Q: What does optB88-vdW give for PbSnSSe (space group R3m) (remark: without LO-TO splitting)?
A: The highest zone-center phonon frequency is 182 cm⁻¹.

In experiments on unstrained MgF2 (P42/mnm), the size of the birefringence is 0.012 (single crystal, green light, optically positive). In experiments on unstrained MgF2 (rutile, P42/mnm), the electronic permittivity is 1.9 and the refractive index is 1.378.
Q: What does DFT (PBE) give for rutile MgF$_2$ (space group P4$_2$/mnm) (under biaxial strain of -1% in the (001) plane)?
A: The lowest optical phonon at the zone centre (negative if imaginary) is 84.27 cm⁻¹, the mean electronic relative permittivity is 1.975, the long-wavelength refractive index (mean over directions) is 1.405 and the birefringence (extraordinary less ordinary index) is 0.014.

Q: What does LAK give for cubic LaAlO$_3$ (under biaxial strain of -0.5% in the (001) plane) (remark: doubtful)?
A: The hole mass (harmonic mean over directions) is 0.937 m_e.

Task: estimate the PET-OMat-S (machine-learned potential) result for Mn$_2$SeTe (space group P$\bar{6}$m2) (remark: without LO-TO splitting).
Answer: highest zone-center phonon frequency 161 cm⁻¹

Task: estimate the DFT (PBEsol) result for W3ReS4Se4 (space group P3m1) (at 4 GPa).
Answer: density of states within about 0.4 eV of the Fermi level 0.224 states/eV per atom

Q: What does SevenNet-0 (machine-learned potential) give for RuNiSi4 (space group P4/mmm)?
A: The elastic constant C44 is 20.29 GPa.

Q: What does DFT (PBEsol) give for Hf$_2$ZrTiO$_8$ (space group Cm)?
A: The mean electron effective mass is 1.01 electron masses.

Task: estimate the DFT (PBEsol) result for In$_5$GaAs$_5$Sb (space group P3m1).
Answer: formation energy -0.2 eV per atom

Task: estimate the DFT (PBE) result for Cd$_2$Hg$_2$ZnTe$_5$ (space group R3m) (under biaxial strain of +0.75% in the (0001) plane).
Answer: strain normal to the (0001) plane -0.528 %

Q: What does DFT (PBEsol) give for NaTlSb$_2$Se$_4$ (space group C2/m) (+1% [001] uniaxial strain)?
A: The energy relative to the unstrained cell is 0.366 meV/atom and the uniaxial stress, positive in tension is 0.470 GPa.

Q: What does DFT (PBEsol) give for a two-dimensional (2D) nanosheet of Bi$_2$SeTe$_2$ (+2% in-plane uniaxial strain perpendicular to the shortest lattice vector, other dimensions fixed) (remark: doubtful)?
A: The ionization potential is 6.0 eV.

Q: What does PBE0 give for ScInSn2Al2O8 (space group Pm) (at 3 GPa)?
A: The calculated smallest direct gap is 2.793 eV.

Task: estimate the SevenNet-0 (machine-learned potential) result for Mg$_2$PBr (space group R3m) (under biaxial strain of -3% in the (11$\bar{2}$0) plane, other dimensions fixed).
Answer: energy relative to the unstrained cell 9.375 meV/atom and mean in-plane stress, positive in tension -1.967 GPa

Task: estimate the r2SCAN meta-GGA result for Cs$_2$V$_4$O$_9$ (space group P4$_2$/m).
Answer: largest spin moment on one atom 1.050 μB

Task: estimate the PET-MAD-S 1.6+D3(BJ) (machine-learned potential) result for ZnN$_2$O$_6$ (space group Pa$\bar{3}$) (-1.5% [111] uniaxial strain).
Answer: volume 11 Å³ per atom

Q: What does rev-vdW-DF2 give for WMoS$_2$Te$_2$ (space group P$\bar{6}$m2) (under biaxial strain of -0.5% in the (10$\bar{1}$0) plane)?
A: The energy relative to the unstrained cell is -0.025 meV/atom and the mean in-plane stress, positive in tension is -0.271 GPa.

Task: estimate the r2SCAN meta-GGA result for a sheet of WSe2.
Answer: calculated band gap 1.8 eV

Task: estimate the EAM (force field) result for B20 PtAl (space group P213) (at 6 GPa).
Answer: volume 15 Å³ per atom

Task: estimate the Tersoff (force field) result for orthorhombic tridymite (SiO$_2$) (space group C222$_1$) (-1% [001] uniaxial strain).
Answer: energy relative to the unstrained cell 0.241 meV/atom and uniaxial stress, positive in tension -0.461 GPa

Task: estimate the MACE-MPA-0 (machine-learned potential) result for HfZrTiN$_3$ (space group P$\bar{3}$m1) (P$\bar{3}$m1 ordering, 33% unlike pairs).
Answer: transverse speed of sound in a polycrystal 3.904 km/s and elastic Debye temperature 579.0 K

Q: What does r2SCAN+rVV10 give for AgCoPdSn (space group Pm)?
A: The net magnetic moment is 0.4 μB per atom.

In experiments on InTe (tetragonal TlSe-type, I4/mcm), the band gap is 0.4 eV (77 K, scanning tunnelling spectroscopy).
Task: estimate the PBE+D3(BJ) result for InTe (space group P$\bar{6}$m2).
Answer: calculated smallest direct gap 0.218 eV

Task: estimate the DFT (PBEsol) result for Cs2Pb2Cl3IBr2 (space group Pmm2) (+2% biaxial strain in the (001) plane, other dimensions held).
Answer: hole mass (harmonic mean over directions) 0.197 m_e, energy relative to the unstrained cell 4.642 meV/atom and mean in-plane stress, positive in tension 0.901 GPa

Q: What does DFT-LDA give for Ti$_3$TaSi$_2$Ge$_2$ (space group Pmmm)?
A: The volume is 15 Å³ per atom.

Q: What does PBE+D3(BJ) give for MoSSe (space group P-6m2)?
A: The mean electron effective mass is 0.65 electron masses.

Q: What does PET-MAD-S 1.6 (machine-learned potential) give for PbZrO$_3$ (space group Amm2) (under biaxial strain of +2.4% in the (001) plane)?
A: The energy relative to the unstrained cell is 13.78 meV/atom and the mean in-plane stress, positive in tension is 6.129 GPa.

Task: estimate the r2SCAN+D4 result for Cd$_3$Se$_2$Te (space group P6$_3$mc) (remark: doubtful: it includes the strain energy of another functional's geometry).
Answer: formation energy -0.7 eV per atom

Q: What does r2SCAN+rVV10 give for PtAu (space group P4/mmm)?
A: The volume is 16 Å³ per atom.

Task: estimate the DFT (PBEsol) result for Sn$_2$Ge$_3$Si$_3$ (space group Cm) (+2% [100] uniaxial strain).
Answer: lattice constant a 13.77 Å, lattice constant b 4.089 Å, lattice constant c 7.087 Å, density 4.565 g/cm³, mean distance to the nearest neighbour 2.456 Å and shortest distance from Ge to its first shell of neighbours 2.418 Å

Task: estimate the DFT (PBEsol) result for Zn$_6$S$_5$Se (space group P3m1).
Answer: volume 20 Å³ per atom

Task: estimate the DFT (PBEsol) result for LiSb$_3$S$_8$ (space group P2$_1$/c) (under 3 GPa pressure).
Answer: lattice constant a 7.129 Å, lattice constant b 5.580 Å, lattice constant c 12.32 Å, density 4.262 g/cm³, mean distance to the nearest neighbour 2.437 Å and mean distance from the S site to its 3 nearest neighbours 2.514 Å

Q: What does HSE06 hybrid DFT give for HgZnTe$_2$ (space group P6$_3$mc)?
A: The calculated band gap is 0.6 eV.